Simulation summary

PBE0 predicts that Ta3N5 (Cmcm) (remark: the highest polar mode's) has a TO phonon at Γ of 870 cm⁻¹. rev-vdW-DF2 gives USi3 (Pm-3m) a lattice constant a of 4.024 Å. In the lab, it shows a = 4.04 Å (Cu3Au type). HSE06 hybrid DFT predicts that CaTa2O6 (Pnma) (on the r2SCAN structure) (remark: on the structure from r²SCAN) has an electronic permittivity of 4.26. SCAN predicts that brannerite-type MgV₂O₆ has a volume of 11.0 Å³/atom. In experiments on MgV2O6 (C2/m), the volume is 11.28 Å³/atom (diffraction). r²SCAN+rVV10, corrected for spin-orbit coupling predicts that RbAuI3 (C2/m) has a formation energy of -0.74 eV/atom. HSE06 hybrid DFT gives corundum-type V₂O₃ a spin moment of V of 1.48 μB. When it is measured, the ordered moment is 1.2 μB (for V). optB88-vdW predicts that Laves phase CsBi₂ has a longitudinal speed of sound of 2.39 km/s, a transverse speed of sound of 1.19 km/s and a Debye temperature of 117 K. Experiment gives it a Debye temperature of 123 K (single crystal, calorimetric, low-temperature specific heat). SCAN gives lime (CaO) (remark: without LO-TO splitting) a highest zone-center phonon of 287 cm-1. In the lab, it shows a highest zone-centre phonon of 295 cm⁻¹ (infrared dielectric response). HSE06 hybrid DFT predicts that PbCl2-type ThS2 (Pnma) has a calculated least direct gap of 1.80 eV. HSE06, corrected for spin-orbit coupling predicts that 2H-SnS₂ (P3̄m1, trigonal) has a calculated band gap of 2.50 eV. Measurements on it find a band gap of 2.3 eV (hexagonal). vdW-DF2 predicts that Fe2TiO4 (Imma) has a spin moment of Fe of 3.25 μB. When Fe2TiO4 (phase not stated) is measured, the ordered moment is 4.2 μB (for Fe, 4.2 K). r2SCAN meta-GGA predicts that PbCuAsS3 (Pmn21) (on the r2SCAN+rVV10 structure) has an electronic permittivity of 8.80. r²SCAN+D3 gives 1T-TiSe₂ a lattice constant a of 3.536 Å and a lattice constant c of 6.044 Å. In experiments on TiSe2 (P-3m1), a = 3.528, c = 6.003 Å. rVV10 gives orthorhombic CaZn₂ (Imma, orthorhombic) a lattice constant a of 4.572 Å, a lattice constant b of 7.346 Å and a lattice constant c of 7.605 Å. In the lab, it shows a = 4.591, b = 7.337, c = 7.667 Å (on the paper's own axes). HSEsol predicts that orthorhombic AlOCl (Pmmn, orthorhombic) has a formation energy of -2.57 eV/atom. In experiments on it, the formation enthalpy is -794.8 kJ/mol (powder, 298 K, solution calorimetry). revPBE+D3 predicts that orthorhombic CaGa₂O₄ (Pna2₁, orthorhombic) (remark: of the electrons alone, at long wavelengths) has a refractive index of 1.88 and a birefringence of 0.0488. Measurements on CaGa2O4 (phase not stated) find a refractive index of 1.778 (at 589 nm, greatest principal value). vdW-DF2 gives Ba2SmInTe5 (Cmc21) a volume of 40.9 Å³/atom. In experiments on it, the volume is 35.76 Å³/atom (153 K, diffraction). HSE06+D3 predicts that zinc-blende GaP (F4̄3m, cubic) has an electronic permittivity of 8.79. When it is measured, the electronic permittivity is 9.1 (cubic). DFT-LDA gives chalcopyrite MnGeAs₂ a volume of 21.4 Å³/atom. B3LYP gives hexagonal Be (P6₃/mmc, hexagonal) a bulk modulus of 124 GPa. Experimentally, it has a bulk modulus of 114 GPa (isotropic). rev-vdW-DF2 predicts that wolframite InTaO₄ has a lattice constant a of 4.856 Å, a lattice constant b of 5.836 Å, a lattice constant c of 5.193 Å and a cell angle β of 91.27 degrees. Experimentally, InTaO4 (P2/c) has a = 4.832 Å (powder XRD, on the paper's own axes). MS2 predicts that FeB-type HfSi (Pnma, orthorhombic) has a lattice constant a of 6.838 Å, a lattice constant b of 3.755 Å and a lattice constant c of 5.201 Å. As measured, it has a = 6.889, b = 3.772, c = 5.223 Å (diffraction, on the paper's own axes). r²SCAN0 gives triclinic K₂B₄O₇ (P1̄, triclinic) a volume of 11.8 Å³/atom. As measured, it has a volume of 11.92 Å³/atom (diffraction). GGA-PBEsol predicts that cubic Laves phase GdRh₂ has a spin moment of Gd of 6.97 μB.